crystal & space group & case & theory & remark & result & experimental value \\
\hline
monoclinic ordered GeS$_{0.25}$Se$_{0.25}$Te$_{0.5}$ & P2/m & - & GGA-PBE & doubtful: the gap is so narrow that the bands may be inverted & hole mass (harmonic mean over directions) 0.037 m_e & - \\
GeSb2Te4 & - & sheet, -1% biaxial strain in its plane & HSE & - & calculated band gap 0.59 eV & - \\
triclinic Fe$_{6}$MoO$_{12}$ & P1 & - & PBE+U & - & lattice constant a 5.948 Å; lattice constant b 5.950 Å; lattice constant c 5.956 Å & - \\
monoclinic ordered Ta$_{0.5}$Nb$_{0.5}$AsO$_{5}$ & Pm & - & GGA-PBEsol & - & volume 11.5 Å³/atom & - \\
Co3Cu4Pt & P3m1 & - & SevenNet-0 (machine-learned potential) & - & bulk modulus 161 GPa & - \\
monoclinic GeHf$_{3}$O$_{8}$ & C2/m & - & GGA-PBE & - & volume 11.9 Å³/atom & - \\
monoclinic ordered Zr$_{0.25}$Hf$_{0.75}$O$_{2}$ & P2/m & - & GGA-PBEsol & - & hole mass (harmonic mean over directions) 1.997 m_e & - \\
trigonal K$_{3}$CuCr$_{2}$O$_{8}$ & P$\bar{3}$m1 & - & GGA-PBEsol & without LO-TO splitting & highest zone-center phonon frequency 973 cm-1 & - \\
trigonal ordered AlSe$_{0.25}$S$_{0.75}$ & P3m1 & lattice fixed to that of Ga$_{4}$SeS$_{3}$ & r²SCAN & - & hole mass (harmonic mean over directions) 0.535 m_e & - \\
tetragonal ordered Sn$_{0.5}$Ge$_{0.5}$ & I$\bar{4}$m2 & - & r²SCAN & - & density of states within about 0.2 eV of the Fermi level 0.405 states/eV per atom; mean Fermi velocity 12.69 10⁵ m/s & - \\
orthorhombic Hf$_{3}$WO$_{8}$ & Amm2 & - & GGA-PBEsol & - & formation energy -3.07 eV/atom & - \\
monoclinic ordered IrNiSi$_{0.5}$Ge$_{1.5}$ & Pm & - & PET-OMat-S (machine-learned potential) & - & volume 14.4 Å³/atom & - \\
tetragonal Nb$_{3}$RuCN$_{2}$ & I4mm & - & GGA-PBEsol & - & lowest optical phonon at the zone centre (negative if imaginary) -114.2 cm⁻¹ & - \\
cubic Sr$_{2}$CaMoO$_{6}$ & Fm$\bar{3}$m & at 4 GPa & GGA-PBEsol & - & lattice constant a 8.143 Å; density 5.010 g/cm³; mean distance to the nearest neighbour 2.121 Å; shortest distance from O to its first shell of neighbours 1.895 Å; longest distance from O to its first shell of neighbours 1.895 Å; change in volume -2.908 % & - \\
fluorite-type PtAl2 & Fm-3m & -1% biaxial strain in the (001) plane & GGA-PBEsol & - & volume 17.0 Å³/atom & unstrained PtAl2 (Fm-3m): volume = 17.20 Å³/atom (diffraction) \\
Al3NPAs & P3m1 & - & revTPSS & doubtful: it includes the strain energy of another functional's geometry & formation energy -0.48 eV/atom & - \\